Computed values

crystal; case; experiment; functional; cell volume per atom [Å³ per atom]
gamma-tellurium(IV) oxide; under uniaxial strain of +2% in the [001] direction; unstrained TeO2 (P212121): volume = 15.23 Å³/atom (diffraction); rVV10; 15.7